First-principles data

formula, space group, system, theory, remark, result, lab value
Ba2BiNbO6, I4/m, "neutral vacant oxygen site (Va(O)) (4-fold site), 40-atom supercell", HSE, -, calculated widest band gap in the vicinity of the Fermi level 1.888 eV; calculated occupied-unoccupied gap 1.888 eV, "Ba2BiNbO6 (double perovskite, R-3): band gap = 2.8 eV (film, 300 K, UV-vis-NIR absorption)"
Ga2Al3As5, C2, -, PBE0, -, calculated widest band gap in the vicinity of the Fermi level 2.727 eV; calculated occupied-unoccupied gap 2.727 eV, -
Ga4Al2P3As3, P-4m2, "Sn substituting for Ga (site 1 of 2), 1 in 16", GGA-PBEsol, -, calculated widest band gap in the vicinity of the Fermi level 1.032 eV; calculated occupied-unoccupied gap 0.000 eV, -
Na2HgBr4, Cmmm, -, HSE, -, calculated widest band gap in the vicinity of the Fermi level 3.008 eV; calculated occupied-unoccupied gap 3.008 eV, -
Y3RuO7, C2221, -, HISS, not the ground state, calculated widest band gap in the vicinity of the Fermi level 2.898 eV; calculated occupied-unoccupied gap 2.898 eV; maximum spin magnetic moment on a single atom 1.968 μB, -
KCuH2, I-42d, "neutral vacant hydrogen site (Va(H)), 32-atom supercell", TM, -, calculated widest band gap in the vicinity of the Fermi level 0.936 eV; calculated occupied-unoccupied gap 0.000 eV, -
Sr2CoTaO6, Fm-3m, "potassium on the strontium site (K(Sr)), sublattice concentration 1/8", HSE, "doubtful: the cells may be in different spin or electronic states, so their differences needn't come from the stated change", calculated widest band gap in the vicinity of the Fermi level 0.926 eV; calculated occupied-unoccupied gap 0.000 eV; net spin magnetization integrated over the cell 7 μB; maximum spin magnetic moment on a single atom 2.014 μB, -
KLaIn2Cl6, R3, -, HSE, -, calculated widest band gap in the vicinity of the Fermi level 4.666 eV; calculated occupied-unoccupied gap 4.666 eV, -
hexagonal YGaO3, P63cm, -, evGW0@r2SCAN, -, calculated widest band gap in the vicinity of the Fermi level 5.278 eV; calculated occupied-unoccupied gap 5.278 eV, -
Cs2AgVS4, Fddd, "Sn substituting for V, 25% Sn", r²SCAN, -, calculated widest band gap in the vicinity of the Fermi level 1.516 eV; calculated occupied-unoccupied gap 0.000 eV, -
vanadium monoselenide, Cmcm, -, HISS, -, calculated widest band gap in the vicinity of the Fermi level 3.619 eV; calculated occupied-unoccupied gap 3.619 eV; maximum spin magnetic moment on a single atom 2.690 μB, -
keatite (silica), -, -, HSE, -, calculated widest band gap in the vicinity of the Fermi level 7.568 eV; calculated occupied-unoccupied gap 7.568 eV, "SiO2 (amorphous, fused silica): band gap = 8.9 eV"
stannite Cu2HgSiTe4, -, "platinum on the mercury site (Pt(Hg)), sublattice concentration 1/4", HSE, -, calculated widest band gap in the vicinity of the Fermi level 0.314 eV; calculated occupied-unoccupied gap 0.000 eV, -
AuCoO2, R-3m, -, GW (G0W0 from r2SCAN), -, calculated widest band gap in the vicinity of the Fermi level 1.084 eV; calculated occupied-unoccupied gap 1.084 eV, -
Mg3Cd3S5Te, Cm, "neutral vacant sulfur site (Va(S)) (site 5 of 5), 36-atom supercell", GGA-PBEsol, -, calculated widest band gap in the vicinity of the Fermi level 1.504 eV; calculated occupied-unoccupied gap 1.504 eV, -
Mg2Hg3Zn2Te7, P1, "gallium on the zinc site (Ga(Zn)) (site 1 of 2), sublattice concentration 1/4", r²SCAN, -, calculated widest band gap in the vicinity of the Fermi level 0.627 eV; calculated occupied-unoccupied gap 0.000 eV, -
PbHgSSe, P3m1, "antimony on the lead site (Sb(Pb)), Sb doping level: 11.1%", TPSS, -, calculated widest band gap in the vicinity of the Fermi level 0.736 eV; calculated occupied-unoccupied gap 0.000 eV, -
LaCrF6, Fm-3m, "O substituting for F, 1 in 24", r²SCAN, -, calculated widest band gap in the vicinity of the Fermi level 2.102 eV; calculated occupied-unoccupied gap 0.000 eV, -
half-Heusler TiPtGe, -, "scandium on the germanium site (Sc(Ge)), sublattice concentration 1/8", HSE, -, calculated widest band gap in the vicinity of the Fermi level 0.716 eV; net spin magnetization integrated over the cell 1 μB; maximum spin magnetic moment on a single atom 0.493 μB, -
palmierite-type Ba3Nb2O8, -, "zirconium on the barium site (Zr(Ba)) (4-fold site), sublattice concentration 1/6", N12-SX, "doubtful: the moment doesn't fit the electron count, so bands are partly filled on this k-mesh", calculated widest band gap in the vicinity of the Fermi level 4.169 eV; calculated occupied-unoccupied gap 0.000 eV; net spin magnetization integrated over the cell 1 μB; maximum spin magnetic moment on a single atom 0.349 μB, -
MgLa2GeO6, R-3, -, SOGGA, -, calculated widest band gap in the vicinity of the Fermi level 4.410 eV; calculated occupied-unoccupied gap 4.410 eV, -
Pb4Sn3S6Se, Cm, "neutral Pb vacancy (site 4 of 4), 42-atom cell", r²SCAN, -, calculated widest band gap in the vicinity of the Fermi level 0.496 eV; calculated occupied-unoccupied gap 0.000 eV, -
silver dichromate, P-1, "lead on the silver site (Pb(Ag)) (5-fold site), sublattice concentration 1/8", DD-r2SCANH, doubtful, calculated widest band gap in the vicinity of the Fermi level 1.912 eV, -
SrCaGa4O8, Imm2, "neutral calcium interstitial (Ca(i)), 28-atom supercell", DD-RSH-CAM, -, calculated widest band gap in the vicinity of the Fermi level 5.807 eV; calculated occupied-unoccupied gap 5.807 eV, -
SnTi3O7, P21/m, "thallium on the tin site (Tl(Sn)), sublattice concentration 1/4", HSE, -, calculated widest band gap in the vicinity of the Fermi level 1.284 eV; calculated occupied-unoccupied gap 1.284 eV; net spin magnetization integrated over the cell 1 μB; maximum spin magnetic moment on a single atom 0.176 μB, -
In2Ga3Al2N7, Cm, -, GGA-PBEsol, -, calculated widest band gap in the vicinity of the Fermi level 1.145 eV; calculated occupied-unoccupied gap 1.145 eV, -
red lead, Pbam, "tin on the lead site (Sn(Pb)) (site 1 of 2), sublattice concentration 1/12", HSE, -, calculated widest band gap in the vicinity of the Fermi level 1.995 eV; calculated occupied-unoccupied gap 1.995 eV, Pb3O4 (P42/mbc): band gap = 2.1 eV (n-type)
CsRbAg2HfSe4, P2, -, r2SCAN+D3(BJ), -, calculated widest band gap in the vicinity of the Fermi level 2.228 eV; calculated occupied-unoccupied gap 2.228 eV, -
WCl4, C2/m, -, MS-B86bl, -, calculated widest band gap in the vicinity of the Fermi level 0.943 eV; calculated occupied-unoccupied gap 0.259 eV, -
RbBeCl3, C2/m, "Br substituting for Cl (4-fold site), 1 in 18", HSE, -, calculated widest band gap in the vicinity of the Fermi level 6.558 eV; calculated occupied-unoccupied gap 6.558 eV, -
La2Y2Zr3O12, R-3, -, HSE, -, calculated widest band gap in the vicinity of the Fermi level 5.787 eV; calculated occupied-unoccupied gap 5.787 eV, -
InGa3As2Sb2, C2, -, r2SCAN0, -, calculated widest band gap in the vicinity of the Fermi level 1.690 eV; calculated occupied-unoccupied gap 1.690 eV, -